DFT results

Gd2GeCl2 (P-3m1)
functional: r2SCAN+rVV10
largest atom-resolved magnetic moment: 7.03 μB
μ_0M_s: 0.00 T
E(lowest non-FM order) − E(FM): -14 meV per magnetic atom

Ir4ZnB3 (Amm2)
functional: r2SCAN
cell volume per atom: 11.5 Å^3/atom
measured: Ir4ZnB3 (Pmmm): volume = 11.44 Å³/atom (diffraction)

GaP containing 1×10¹⁷ Cd atoms/cm³ and strained by +0.45%
functional: effective-mass theory with HSE06 parameters and dopant level, in ionisation statistics
temperature at which carriers freeze out: 202 K

Rh3Ga3Ge4 (R-3m)
functional: r2SCAN
formation enthalpy: -0.35 eV per atom